We ran r2SCAN on Ti2VSn in Cmcm, #63 and found that its ΔEf is -0.3 eV/atom.
We ran HSEsol on Gd3Sn7 in Cmmm, #65 and found that its V/N is 25 Å3/atom. Measurements on it find a volume of 25.91 Å³/atom (diffraction).
When Ti3Si5C8 in P3m1, #156 is calculated with r2SCAN, the ΔEf is -0.3 eV/atom.
When NbAl2 in P6422, #181 is calculated with r2SCAN, the V/N is 17 Å3/atom.
When Fe9Al8In4 in P1, #1 ((100)-plane biaxial strain: +1.5%) is calculated with r2SCAN, the magnetic moment is 0.9 μ_B/atom.
When wurtzite-derived Mg2PN3 is calculated with mBEEF, the harmonic mean of the directional hole effective masses is 1.195 m₀.
When PtTaNbTe6 in Cm, #8 ((001)-plane biaxial strain: -1.5%) is calculated with r2SCAN+rVV10, the first-shell Te bond distance (max.) is 2.956 Å and the εzz (z normal to the (001) plane) is 0.600 %.
When Ti3SnO8 in P2 (+0.75% uniaxial strain along [100]) is calculated with HSE06, the calculated direct band gap is 4.129 eV.
When Mg2Hf2Pt4SbAs3 in C2 (-2.4% biaxial strain in the (001) plane, other dimensions held) is calculated with HSE06 (remark: doubtful: the gap is so narrow that the bands may be crossed or inverted), the calculated direct band gap is 0.119 eV.
We ran SevenNet-l3i5 (machine-learned potential) on Cd4Pd2GaAl in P-6m2, #187 and found that its V/N is 19 Å3/atom.
We ran OFR2 on Au2In4Bi in I4mm, #107 (remark: doubtful: it includes the strain energy of another functional's geometry) and found that its ΔEf is 0.0 eV/atom.
When Hf2WS2Se4 in P3m1, #156 is calculated with r2SCAN+D3(BJ), the crystallographic density Dx is 7.384 g/cm³, the mean nearest-neighbour distance is 2.586 Å, the length of lattice vector a is 3.478 Å, the length of lattice vector c is 19.77 Å and the mean Hf-site bond distance (CN = 6) is 2.634 Å.
When Ge2Sn3ZnO6 in P4mm, #99 (under 1 GPa pressure) is calculated with rVV10, the V/N is 16 Å3/atom.
We ran HSE06 on Nb2MoAl7Co in Cm, #8 and found that its near-Fermi-level density of states (DOS, window half-width ≈ 0.4 eV) is 0.271 states/eV per atom.
When Pb2CdS3 in I4/mmm is calculated with HSE06, the calculated band-gap energy is 0.9 eV.
When Ti3TaRu3Co in P4mm, #99 is calculated with LDA (remark: doubtful), the V/N is 14 Å3/atom.
We ran r2SCAN+D3(BJ) on C8H9NS in P-1, #2 and found that its ΔEf is -0.1 eV/atom.
When CoIrF6 in P-3, #147 is calculated with PBEsol, the V/N is 12 Å3/atom.
When Pd2CuSn in Pmmm, #47 (under 4 GPa pressure) is calculated with optPBE-vdW, the calculated band-gap energy is 0.0 eV.
When Mg2Ge2Sb3P in C2, #5 is calculated with MACE-MPA-0 (machine-learned potential), the ΔEf is -0.1 eV/atom.
We ran PET-OMAD-S (machine-learned potential) on Mn2Hf3Si4 in C2/m, #12 ((001)-plane biaxial strain: +1.5%) and found that its V/N is 15 Å3/atom.
We ran vdW-DF2 on Nb8Fe in Fmmm, #69 and found that its near-Fermi-level density of states (DOS, window half-width ≈ 0.2 eV) is 1.000 states/eV per atom.
When 6H-Ba4Ta2O9 in P63/m, #176 ([1-100] axis strained by +2.4%, remaining dimensions unchanged) is calculated with PBEsol, the strain energy is 3.780 meV/atom and the σ_uniaxial (tensile > 0) is 3.211 GPa.
When Nb5Ni2 in I4/mmm, #139 (under 8 GPa pressure) is calculated with HSE06, the V/N is 15 Å3/atom.
When Ta2MoSiC4 in P3m1, #156 is calculated with r2SCAN (remark: doubtful: two programs disagree under PBEsol), the length of lattice vector c is 11.12 Å.
We ran LAK on C18H8N4O2 in P21/c, #14 and found that its calculated direct band gap is 1.710 eV.
We ran SCAN on AgHgF3 in Pm-3m, #221 and found that its ΔEf is -1.1 eV/atom.
We ran WC on Zn3Se2Te in I-4m2, #119 and found that its calculated direct band gap is 0.824 eV.
When alpha-PbO2-type SnO2 in Pbcn (-4.5% biaxial strain in the (100) plane, other dimensions held) is calculated with SOGGA, the average electron effective mass is 0.22 m₀. In experiments on unstrained SnO2 (P42/mnm), the electron mass is 0.3 m_e (density-of-states).
When Y2Mn3NiSi4 in P-4m2, #115 is calculated with SevenNet-l3i5 (machine-learned potential), the V/N is 16 Å3/atom.
We ran BEEF-vdW on Mg2Ga2S5 in P-3m1, #164 ((0001)-plane biaxial strain: +2%) and found that its calculated band-gap energy is 1.1 eV.
When Co3Pd2Si5 in P4/mmm, #123 (same cell size and shape as Co3Ni2Si5) is calculated with r2SCAN, the elastic tensor component C33 is 379.6 GPa, the elastic tensor component C44 is 96.05 GPa, the Hill-averaged Poisson ratio is 0.408, the aggregate compressional wave velocity VP is 7.044 km s⁻¹, the shear sound speed (polycrystalline) is 2.770 km s⁻¹ and the Debye characteristic temperature from elastic data is 424.5 K.